Q: What does DFT (LDA) give for In4SiGe3O14 [R-3m] (-3% axial strain in the [1-100] direction) (remark: doubtful)?
A: The direction-averaged hole mass mh (harmonic mean) is 2.197 m_0.

Task: estimate the MACE-MPA-0 (machine-learned potential) result for HfZrGe2O8 [P-4m2].
Answer: average volume per atom 12.8 A^3/atom

Task: estimate the PET-OMAD-S (machine-learned potential) result for HgCdSeTe [Pmm2] (remark: without LO-TO splitting).
Answer: highest phonon wavenumber at q = 0 (without LO–TO splitting) 170 cm-1

Task: estimate the DFT (r2SCAN) result for a sheet of ScTeCl.
Answer: E_vac − E_CBM 4.90 eV

Task: estimate the DFT (r2SCAN) result for AgCuCl2 [P3m1] (-2.4% equibiaxial strain in (0001)).
Answer: calculated lowest direct band-gap energy E_dir 0.580 eV

Q: What does DFT-PBE give for a 2D form of Sn2SSe (uniaxial strain of -1.2% parallel to the shortest primitive vector)?
A: The frequency of the lowest Γ-point optical mode (negative values denote imaginary frequencies) is -73.80 cm-1.

Q: What does WC give for ThHg2 [P63/mmc] (-3.6% (10-10) biaxial strain, out-of-plane dimension fixed)?
A: The electronic DOS in a window of about ±0.2 eV centered on the Fermi energy is 0.511 states/eV per atom.

Task: estimate the DFT (LDA) result for MoOs2Al [Fm-3m].
Answer: heat of formation -0.12 eV/atom

Task: estimate the DFT (r2SCAN) result for Cs2Ag2SiGeO6 [C2].
Answer: direction-averaged hole mass mh (harmonic mean) 1.225 m_0

Q: What does DFT-PBEsol give for PbTi2SiO8 [P3m1] (pressure: 4 GPa)?
A: The average volume per atom is 23.3 A^3/atom.

Task: estimate the DFT-PBE result for a 2D form of GeSnI4.
Answer: length of lattice vector a 4.422 Å, lattice parameter b 7.733 Å, ⟨dNN⟩ 3.078 Å, separation of the outermost nuclei along the surface normal 3.654 Å, shortest center-to-vertex distance in the Ge coordination polyhedron 3.050 Å and maximum first-shell bond length around germanium 3.058 Å

Q: What does DFT-PBEsol give for In3AlO6 [R3]?
A: The average volume per atom is 11.5 A^3/atom.

Q: What does DFT-PBEsol give for a 2D form of SnSe (fixed GeSe cell)?
A: The calculated band gap Eg is 0.89 eV.

Q: What does PET-OMAD-S (machine-learned potential) give for Zn2AsBr [R3m] (+0.75% uniaxial strain along [11-20]) (remark: without LO-TO splitting)?
A: The highest phonon wavenumber at q = 0 (without LO–TO splitting) is 270 cm-1.

Q: What does GFN1-xTB (tight binding) give for Pt7Cu [Fm-3m]?
A: The G_VRH is 8.03 GPa, the VRH Young's modulus is 23.73 GPa, the elastic constant C11 is 202.2 GPa, the elastic constant C12 is 160.3 GPa, the elastic constant C44 is 3.67 GPa and the Hill-averaged Poisson ratio is 0.477.

Q: What does vdW-DF-cx give for Ba2FeTaO6 [P4/mmm] (-1% equibiaxial strain in (001)) (remark: not the ground state)?
A: The electronic DOS in a window of about ±0.2 eV centered on the Fermi energy is 0.232 states/eV per atom, the near-EF spin polarization is -56.28 % and the maximum atom-resolved spin moment is 3.453 Bohr magnetons.

Experimentally, unstrained SrRuO3 (Pnma) has a volume of 12.08 Å³/atom (diffraction).
Q: What does PET-OMat-S (machine-learned potential) give for SrRuO3 [I4/mcm] (+0.75% uniaxial strain along [100])?
A: The average volume per atom is 12.5 A^3/atom.

In experiments on NiSi (Pnma), the highest zone-centre phonon is 398 cm⁻¹ (film, Raman scattering at room temperature).
Task: estimate the SevenNet-l3i5 (machine-learned potential) result for B20 NiSi (remark: without LO-TO splitting).
Answer: highest phonon wavenumber at q = 0 (without LO–TO splitting) 329 cm-1

Task: estimate the SevenNet-l3i5 (machine-learned potential) result for Cr2PI [Pmn21] (-1% axial strain in the [001] direction) (remark: doubtful).
Answer: strain energy per atom 0.748 meV atom⁻¹ and σ (uniaxial, tension positive) -1.237 GPa

Q: What does DFT (r2SCAN) give for CuCdSe2 [R3m]?
A: The D_calc is 5.730 g/cm³, the ⟨dNN⟩ is 2.455 Å, the length of lattice vector a is 4.055 Å, the c is 20.38 Å and the mean distance d_avg of the 4 nearest atoms from the Cd site is 2.613 Å.

Task: estimate the PBE+D3(BJ) result for Ga2SeS [P-3m1].
Answer: heat of formation -0.64 eV/atom

Q: What does DFT-PBE give for Hf2Mn3Ni [P63/mmc]?
A: The length of lattice vector a is 4.790 Å and the c is 8.379 Å.

Q: What does DFT (r2SCAN) give for TaNb7C4N4 [C2]?
A: The heat of formation is -0.85 eV/atom.

Q: What does DFT (r2SCAN) give for Mg2SnSiN4 [I-4] (+1.6% axial strain in the [001] direction)?
A: The direction-averaged hole mass mh (harmonic mean) is 1.154 m_0, the strain energy per atom is 0.953 meV atom⁻¹ and the σ (uniaxial, tension positive) is 1.625 GPa.